## Ag$_3$AlS$_4$ (Amm2)
r2SCAN-L results
theoretical band gap: 0.00 eV

## Fe$_5$Ni$_6$Ge (Immm)
PBEsol results
formation energy: -0.11 eV/atom

## SrTl2As2 (R-3m)
LDA results
formation energy: -0.47 eV/atom

## Ta2MnCuPt12 (I4/mmm), +0.5% biaxial strain in the (001) plane
PBEsol+DMFT results
largest lasting moment of a d shell in the paramagnet: 4.068 μB
largest instantaneous moment of a d shell: 4.151 μB

## HfGeO4 (Cmmm)
HSE06 results
volume: 10.8 Å³/atom
observed: HfGeO4 (I41/a): volume = 10.34 Å³/atom (diffraction)

## Li$_3$MgRe$_2$Pd$_{18}$ (I4mm)
r²SCAN results
formation energy: -0.14 eV/atom

## SrAg$_3$Ga$_2$ (P6/mmm)
PET-OMat-S (machine-learned potential) results
remark: without LO-TO splitting
highest zone-center phonon frequency: 173 cm-1

## MgZn3O4 (Pmc21), +1.5% shear strain between [010] and [001]
r2SCAN+D4 results
hole mass (harmonic mean over directions): 0.881 m_e
energy relative to the unstrained cell: 0.366 meV/atom
shear stress: 0.653 GPa

## Hf$_2$Ga$_3$ (Cmcm)
SevenNet-0 (machine-learned potential) results
volume: 18.2 Å³/atom
observed: Hf2Ga3 (Fdd2): volume = 17.53 Å³/atom (diffraction)

## Hf$_2$NbS$_3$Te$_3$ (P3m1)
PBEsol+DMFT results
largest lasting moment of a d shell in the paramagnet: 0.323 μB
largest instantaneous moment of a d shell: 1.754 μB
mass enhancement of the quasiparticles: 1.153

## NbNi4Co (F-43m)
HSE06 results
remark: doubtful
formation energy: -0.16 eV/atom

## TiMoGe$_2$Si$_2$ (F222)
r²SCAN results
formation energy: -0.30 eV/atom